Simulation summary

According to PBEsol, a (110)-cut slab of La2AuGe (roughly 10 angstroms thick, using the ordered phase's crystallographic axes, outermost lanthanum atoms replaced by yttrium) has an average distance from each atom to its closest neighbor of 2.997 Å, a thickness between the outermost atoms of 7.616 Å and a separation between a replacement atom and the closest atom in the rest of the thin film of 2.852 Å.
At the HISS level, the (10-10) face of Ca2SnTe3 (P-3m1) (film 11.6 angstroms in thickness) shows an ionization potential of 4.09 eV.
At the r2SCAN+SOC level, a neutral antimony-site vacancy in Rh2PdSb (I4/mmm) (32 atoms per supercell) shows a mean density of states in a window of roughly ±0.4 eV centred on E_F of 1.048 states/eV per atom.
According to TM, Cl substituting for C (site 3 of 4) in Ta5Nb2C7 (R-3m) (4.76% Cl) has a mean density of states in a window of roughly ±0.4 eV centred on E_F of 0.326 states/eV per atom.
At the PET-OMat-S (machine-learned potential) level, Ti6Ta2Mo (P-3) (remark: without LO-TO splitting) shows a maximum zone-center phonon frequency (no LO-TO splitting) of 221 cm-1.
At the PBEsol level, a neutral Ge-on-Ni antisite in Hf2TiNi4Ge4 (Immm) (33-atom cell) shows a mean density of states in a window of roughly ±0.4 eV centred on E_F of 0.495 states/eV per atom.
At the PET-OMAD-S (machine-learned potential) level, HfTiZnN (Cmcm) shows a Hill shear modulus of 93.58 GPa, a Young's modulus (Voigt–Reuss–Hill average) of 231.8 GPa, a Poisson's ratio (Hill) of 0.238, a longitudinal sound velocity v_l (polycrystalline) of 5.358 km/s, a polycrystalline transverse sound velocity of 3.140 km/s and a Debye temperature from elastic constants of 436.7 K.
At the LDA level, the (10-10) face of Sc3O (R-3c) (film 8.1 angstroms in thickness) shows a WF of 3.07 eV.
At the PBEsol level, the (10-10) face of Rb2LiCrBr6 (P-3m1) (film 6.3 angstroms in thickness) shows an E_surf of 0.10 J/m².
At the vdW-DF-C09 level, a neutral tantalum-on-silicon antisite (site 2 of 2) in LaSi2TaO8 (I-4) (24 atoms per supercell) shows a net μ_spin per cell of 1 μ_B and a highest spin moment of any atom of 0.303 μ_B.
At the rev-vdW-DF2 level, the (110) surface of ZrPdAg (I4mm) (9.8 Å film) shows a mean density of states in a window of roughly ±0.2 eV centred on E_F of 0.628 states/eV per atom.
At the rev-vdW-DF2 level, a bromine-on-sulfur substitution (site 1 of 2) in Pt2S2SeTe (P21/m) (substituted fraction x = 1/8) shows a mean density of states in a window of roughly ±0.4 eV centred on E_F of 0.353 states/eV per atom.
According to LDA, TiAgIn (P63/mmc) has a calculated VBM–CBM gap of 0.00 eV.
As measured, Ga2O3 (C2/m) has a formation enthalpy of -1080 kJ/mol (298 K). According to HSE06, Rh2O3(II)-type gallium(III) oxide has a formation enthalpy of -1.87 eV atom⁻¹.
At the MACE-MPA-0 (machine-learned potential) level, a neutral iron-site vacancy in TiFe6Sn6 (P6/mmm) (39-atom supercell, referenced to the pure elements) (remark: not the ground state) shows an E_f of 0.45 eV.
According to PBEsol, a nitrogen-on-oxygen substitution in Fr4OCl2 (I4/mmm) (substituted fraction x = 1/5) (remark: doubtful: the moment doesn't fit the electron count, so bands are partly filled on this k-mesh) has a net μ_spin per cell of 1.25 μ_B and a highest spin moment of any atom of 0.992 μ_B.
At the WC level, the (100) face of Co3Ag2Al (C2/m) (film 12.2 angstroms in thickness) shows a WF of 3.99 eV.
According to PBEsol+DMFT, CaNbIr2Al (F222) has a largest lasting magnetic moment of any d shell in the paramagnetic regime of 0.139 μ_B, a maximum instantaneous local moment of a d shell of 1.723 μ_B and a mass enhancement factor of 1.046.
At the PBEsol level, BaVAs2O8 (C2/m) shows a K_0 of 58 GPa.
According to r2SCAN+rVV10, a neutral sulfur-site vacancy in Cs2CoS2F (P-3m1) (24-atom supercell, referenced to the pure elements) (remark: doubtful) has an E_f of 2.33 eV.
At the vdW-DF-cx level, WCoNi2Si5 (P3m1) shows a mean density of states in a window of roughly ±0.2 eV centred on E_F of 0.278 states/eV per atom.
At the HSE06 level, a hafnium-on-titanium substitution in KLaTi2O6 (P4/mmm) (substituted fraction x = 1/8) shows a calculated largest gap near E_F of 3.362 eV and a calculated energy separation between the highest filled and lowest empty states of 3.362 eV.
According to N12, Fe substituting for Cr in CrHfCN (Cm) (1 in 8) (remark: doubtful: it includes the strain energy of another functional's geometry) has an energy of substitution of 0.76 eV.
At the PBEsol+U level, Pd5Cu5B2 (F-43m) shows a mean density of states in a window of roughly ±0.4 eV centred on E_F of 0.282 states/eV per atom.
At the r2SCAN level, a neutral lanthanum-on-gallium antisite (site 3 of 3) in La2Pd3Ga4Sn (P-4m2) (30 atoms per supercell) shows a mean radial displacement of the defect's first coordination shell (positive outward) of 0.167 Å and a largest atomic shift in the host crystal of 0.611 Å.
According to rVV10, a 2D slab of PbZnTe2 (P3m1) (thickness 1 layer) (remark: doubtful) has an ionization potential of 5.67 eV.
At the PBEsol level, a neutral copper-site vacancy (site 1 of 2) in Cu3VSe2Te2 (Cmm2) (32-atom supercell, referenced to the pure elements) shows an E_f of 0.89 eV.
At the AM05 level, an iron-on-gallium substitution in IGZO (R3m) (substituted fraction x = 1/7) shows a calculated energy separation between the highest filled and lowest empty states of 0.500 eV.
Experiment gives AgInO2 (R-3m) an optical gap of 2.1 eV (from a Tauc plot, at an unstated temperature, by diffuse reflectance, on a powder). At the HSE12 level, a bismuth-on-silver substitution in delafossite silver indium oxide (substituted fraction x = 1/7) shows a calculated largest gap near E_F of 0.996 eV, a calculated energy separation between the highest filled and lowest empty states of 0.855 eV and a net μ_spin per cell of 2 μ_B.
At the r2SCAN+rVV10 level, the (100) face of ScMnPt2 (I4/mmm) (film 4.1 angstroms in thickness) shows a net magnetization of 1.18 Bohr magnetons per atom.
According to OFR2, a neutral Rh-on-In antisite (site 2 of 2) in RhPt12In3 (P4/mmm) (32-atom cell) has a mean density of states in a window of roughly ±0.4 eV centred on E_F of 1.020 states/eV per atom.
At the MACE-MPA-0 (machine-learned potential) level, AuCu2Zn (I-4m2) shows a softest optical mode frequency at q = 0 (negative if unstable) of 87.53 cm-1.